Computed values

cooperite (PtS), (001)-plane biaxial strain: +1.5% by DFT-LDA => theoretical direct gap Eg,dir 0.367 eV; vs measured: unstrained PtS (P42/mmc): band gap 0.64 eV (thermal gap)
Co2Zr8N [C2/m], uniaxial strain ε = +2.4% along [010] by vdW-DF (remark: doubtful: the average over energy may be far from the value at the Fermi level itself, and can even change the other way) => N(E) within ~0.4 eV of EF 0.964 states/eV per atom
Cs2O [Pnnm] by GGA-PBEsol => heat of formation -1.00 eV per atom; vs measured: Cs2O (R-3m): formation enthalpy -345.9 kJ/mol (298 K, thermochemical tables)
NbRb2I6 [Fm-3m] by BEEF-vdW (remark: without LO-TO splitting) => highest Γ-point phonon frequency 171 cm^-1
NiY5Se4 [I4/m] by MACE-MPA-0 (machine-learned potential) => VRH shear modulus G 37.78 GPa, E_Hill 94.78 GPa, C11 123.0 GPa, C12 36.74 GPa, C13 25.64 GPa, C33 157.9 GPa
IrTiSi [Pnma], at 15 GPa by GGA-PBEsol => reflectivity at 589 nm 51.53 %, n(589 nm) 3.654, 589 nm extinction coefficient 2.914, n(193 nm) 1.972, 193 nm extinction coefficient 2.185
BiGaS4 [Cmmm] by MACE-MPA-0 (machine-learned potential) (remark: without LO-TO splitting) => highest Γ-point phonon frequency 315 cm^-1
NiRuGeSi [P21] by GGA-PBEsol => theoretical bandgap 0.00 eV